[LDA] carbon monoxide (CO) [No. 62], at 0.5 GPa: calculated band gap = 5.0 eV
[r²SCAN] argyrodite Li6PO5Br, (001) in-plane biaxial strain of +1%: calculated band gap = 6.2 eV
[r2SCAN+D3(BJ)] thiourea (CH4N2S) [No. 14]: calculated band gap = 4.7 eV
[r2SCAN+D3(BJ)] rock salt zinc selenide: calculated band gap = 0.0 eV; vs lab value: ZnSe (F-43m): band gap 2.7 eV (p-type)
[HSE06] Ga2Al5P4As3 [No. 160], +1.5% equibiaxial strain in (10-10), other strain components zero: calculated band gap = 1.9 eV
[GW (G₀W₀@PBEsol)] SrSi4O9 [No. 188]: calculated band gap = 6.9 eV
[HSE06] SrZrO3 [Cmcm]: calculated band gap = 5.1 eV
[PBEsol+SOC] TiAg2Pt [No. 123]: calculated band gap = 0.0 eV
[PBE0] wurtzite indium nitride [No. 186], (0001) in-plane biaxial strain of +0.75% (remark: doubtful: the step to a band edge, which was taken from another method's bands, may not hold here): calculated band gap = 1.2 eV; vs lab value: unstrained InN (P63mc): band gap 0.7 eV (300 K, direct)
[HSE06] Pb7SnS6Se2 [No. 10]: calculated band gap = 0.5 eV
[r²SCAN] CuAg3V4O12 [No. 71], +3% equibiaxial strain in (001), other strain components zero: calculated band gap = 0.0 eV
[HISS] copper indium telluride (CuInTe2) [No. 31], (001) in-plane biaxial strain of +3%: calculated band gap = 0.8 eV; vs lab value: unstrained CuInTe2 (I-42d): band gap 0.98 eV